Crystal & Space group & System & Method & Remark & Result & expt. \\
\hline
InAl5Sb6 & Pm, #6 & tin-for-antimony substitution (site 3 of 6), Sn doping level: 8.33% & r²SCAN & - & calculated widest gap near the Fermi level 1.124 eV; calculated gap between filled and empty levels 0.000 eV & - \\
scheelite-type LuVO4 & I41/a & Ge substituting for O, 1 in 16 & EV93 & - & calculated widest gap near the Fermi level 1.454 eV; calculated gap between filled and empty levels 0.250 eV & undoped LuVO4 (I41/amd): band gap 3.79 eV (normal-incidence reflectance maximum) \\
AgCu2PS4 & Pmn2_1, #31 & nickel-for-silver substitution, substituted fraction x = 1/4 & HSE06 & - & calculated widest gap near the Fermi level 2.046 eV; calculated gap between filled and empty levels 2.046 eV; net spin moment of the cell 1 μB; largest spin moment on one atom 0.924 μB & - \\
CdSnZnO3 & P21/m & Cu substituting for Zn, 1 in 4 & OFR2 & - & calculated widest gap near the Fermi level 0.494 eV; calculated gap between filled and empty levels 0.494 eV & - \\
LiH3NI & P2_1, #4 & silver-for-lithium substitution, substituted fraction x = 1/12 & LDA+U & - & calculated widest gap near the Fermi level 3.309 eV; calculated gap between filled and empty levels 3.309 eV & - \\
ordered In0.8Al0.2P0.6Sb0.4 & I-4m2, #119 & gallium-for-indium substitution (next to 4 P), substituted fraction x = 1/12 & DD-RSH-CAM & - & calculated widest gap near the Fermi level 0.849 eV; calculated gap between filled and empty levels 0.849 eV & - \\
RbGaH2 & Pnma & - & r²SCAN & - & calculated widest gap near the Fermi level 1.752 eV; calculated gap between filled and empty levels 1.752 eV & - \\
ScVO4 & Cmcm & Ta substituting for V, 1 in 6 & GW (G₀W₀@PBEsol) & - & calculated widest gap near the Fermi level 5.514 eV; calculated gap between filled and empty levels 5.514 eV & undoped ScVO4 (I41/amd): optical gap 3.49 eV (77 K, lowest band of the luminescence excitation spectrum) \\
K3Cu3P2 & R-3m, #166 & - & HSE06 & - & calculated widest gap near the Fermi level 2.109 eV; calculated gap between filled and empty levels 2.109 eV & - \\
beta-B3Si & - & - & B3LYP & - & calculated widest gap near the Fermi level 2.604 eV; calculated gap between filled and empty levels 2.604 eV & band gap 2.0 eV (diffuse reflectance) \\
ordered W0.2Mo0.8Se2 & Cm, #8 & - & B3LYP & - & calculated widest gap near the Fermi level 1.853 eV; calculated gap between filled and empty levels 1.853 eV & W0.2Mo0.8Se2 (alloy, P63/mmc): smallest direct gap 1.55 eV (single crystal, 300 K, A exciton transition energy, exciton binding not added, piezoreflectance) \\
indium(II) sulfide (InS) & - & gallium-for-indium substitution in a sheet, substituted fraction x = 1/18 & HSE06 & - & calculated widest gap near the Fermi level 2.577 eV; calculated gap between filled and empty levels 2.577 eV & - \\
Ba4BiI5 & Immm, #71 & - & PBEsol & - & calculated widest gap near the Fermi level 1.147 eV; calculated gap between filled and empty levels 1.147 eV & - \\
ordered BeSe0.5Te0.5 & P-4m2, #115 & neutral oxygen interstitial defect, 32 atoms/cell & LAK & - & calculated widest gap near the Fermi level 1.875 eV; calculated gap between filled and empty levels 1.875 eV & - \\
wurtzite-derived Mg2PN3 & - & cobalt-for-phosphorus substitution, substituted fraction x = 1/6 & DSH & doubtful & calculated widest gap near the Fermi level 3.380 eV & undoped Mg2PN3 (Cmc21): optical gap 5.0 eV (at an unstated temperature, by diffuse reflectance spectroscopy) \\
Cs3LaI6 & P42/m & Rb substituting for Cs (next to 2 Cs and 8 I), 1 in 12 & r2SCANh & - & calculated widest gap near the Fermi level 4.436 eV; calculated gap between filled and empty levels 4.436 eV & - \\
NbSeI3 & C2/c & P substituting for Se, 1 in 8 & HISS & - & calculated widest gap near the Fermi level 1.351 eV; calculated gap between filled and empty levels 1.351 eV; net spin moment of the cell 1 μB; largest spin moment on one atom 0.400 μB & - \\
Mg2CdZnS4 & P3m1 & - & DD-r2SCANH & - & calculated widest gap near the Fermi level 3.686 eV; calculated gap between filled and empty levels 3.686 eV & - \\
MoGa3 & P4_2/mnm, #136 & neutral vacant gallium site (3-fold site), 32 atoms/cell & HSE06 & - & calculated widest gap near the Fermi level 0.445 eV; calculated gap between filled and empty levels 0.000 eV & - \\
ordered K0.5Na0.5C & Pnma, #62 & rubidium-for-potassium substitution, substituted fraction x = 1/8 & revPBE0 & - & calculated widest gap near the Fermi level 6.265 eV; calculated gap between filled and empty levels 6.265 eV & - \\
ordered Cd0.75Zn0.25S0.25Se0.75 & Pm, #6 & neutral vacant selenium site (site 3 of 3), 32 atoms/cell & evGW@r2SCAN & - & calculated widest gap near the Fermi level 2.619 eV; calculated gap between filled and empty levels 2.619 eV & - \\
Cd2Hg3ZnS6 & P3m1, #156 & arsenic-for-sulfur substitution (site 5 of 6), substituted fraction x = 1/24 & r2SCAN+D4 & doubtful: the moment doesn't fit the electron count, so bands are partly filled on this k-mesh & calculated widest gap near the Fermi level 0.274 eV; calculated gap between filled and empty levels 0.000 eV & - \\
Ti3SiO8 & Cm, #8 & neutral titanium self-interstitial, 36 atoms/cell & HSE06 & - & calculated widest gap near the Fermi level 2.814 eV; calculated gap between filled and empty levels 0.582 eV; net spin moment of the cell 2 μB; largest spin moment on one atom 1.041 μB & - \\
Sn3Sb4 & P-43m & - & r²SCAN & - & calculated widest gap near the Fermi level 0.237 eV; calculated gap between filled and empty levels 0.237 eV & - \\